[r²SCAN+U] Mn2GeTcO6 (R3, no. 146): maximum magnetic moment on an individual atom = 4.13 μ_B, μ_0M_s = 0.75 T, E(lowest non-FM order) − E(FM) = -125 meV per magnetic atom
[DFT (r2SCAN)] TaMnFe2 (Fm-3m): E_f = 0.04 eV/atom
[DFT (PBEsol)] AgBi3S5 (C2/m, no. 12): E_f = -0.34 eV/atom [measured: formation enthalpy -323.4 kJ/mol (298 K, EMF)]
[r²SCAN+U] LiMoF6 (P-1, no. 2) (remark: the magnetic order is undecided): maximum magnetic moment on an individual atom = 0.53 μ_B, μ_0M_s = 0.11 T, E(lowest non-FM order) − E(FM) = 0.0 meV per magnetic atom
[the Hubbard-I limit (on PBEsol, with multiplets scaled to measurement)] YbBr3 (R-3, no. 148): CT energy (filled bands → 4f) = 2.2 eV, lanthanide valence in the Hubbard-I approximation = 3
[hybrid DFT (HSE06)] Cu2GeSe3 (Cc, no. 9): theoretical bandgap = 0.61 eV [measured: band gap 0.81 eV (300 K, optical absorption edge)]
[DFT (r2SCAN)] double perovskite Y2NiRuO6: density = 6.41 g/cc, energy relative to competing phases = 4 meV atom⁻¹, cohesive energy E_c = 6.17 eV/atom
[r²SCAN+rVV10] Ca2MgN2 (I4/mmm): density = 2.62 g/cc, cohesive energy E_c = 4.01 eV/atom, density of states at the Fermi level = 0.015 per eV per atom